Computed values

formula & space group & expt. & functional & volume per atom [Å³ per atom] \\
\hline
Ca3Pd2Sn2 & Pbcm, orthorhombic & - & r2SCANh & 24.9 \\
ordered Ge0.3125Si0.6875 & P1, triclinic & - & r2SCAN & 20.9 \\
MoBe8Ge4Si3P16 & I-4, tetragonal & - & r2SCAN & 17.3 \\
AgHg2InTe4 & I-42m & - & r2SCAN+rVV10 & 34.1 \\
1T-ZrTe2 & - & - & optB86b-vdW & 29.7 \\
Bi24AuSb7S48 & P1 & - & r2SCAN+rVV10 & 26.2 \\
HoY3O6 & Ia-3, cubic & - & r2SCAN+rVV10 & 14.8 \\
Ag4TeS5 & P-1 & - & r2SCAN+rVV10 & 24.2 \\
Ra3La4O9 & Cc, monoclinic & - & r2SCAN & 18.6 \\
Ba3FeSbO7 & Cmcm, orthorhombic & - & r2SCAN+U & 14.8 \\
PaMnSi2 & Pnma, orthorhombic & - & r2SCAN & 16.9 \\
Er3Mn2Co7 & R-3m, rhombohedral & - & r2SCAN & 14.8 \\
YCu5Sn & Pnma & - & r2SCAN & 15.2 \\
RbLiPbF6 & P-31c & - & r2SCAN+rVV10 & 17.1 \\
CaNb2O6 & Pbcn & volume 12.41 Å³/atom (diffraction) & HSE06 & 12.6 \\
CaBi3O6 & C2/c, monoclinic & - & r2SCAN+rVV10 & 16.2 \\
Sr2AgZn7 & Amm2, orthorhombic & - & r2SCAN+rVV10 & 20.1 \\
Hf3AlC & Cmcm, orthorhombic & - & PBEsol & 17.0 \\
La3Mg4Si4 & Immm, orthorhombic & - & r2SCAN & 22.8 \\
Cu16In7BO32 & C2, monoclinic & - & r2SCAN+U & 10.2 \\
Ta3TeI3Br4 & P3m1, trigonal & - & rev-vdW-DF2 & 29.2 \\
Zn2Ni9O13 & C2/m, monoclinic & - & r2SCAN & 9.1 \\
Zr6CoAl2 & P-62m & - & r2SCAN & 20.2 \\
Ba2WO3F4 & Cc & volume 15.59 Å³/atom (diffraction) & r2SCAN & 15.7 \\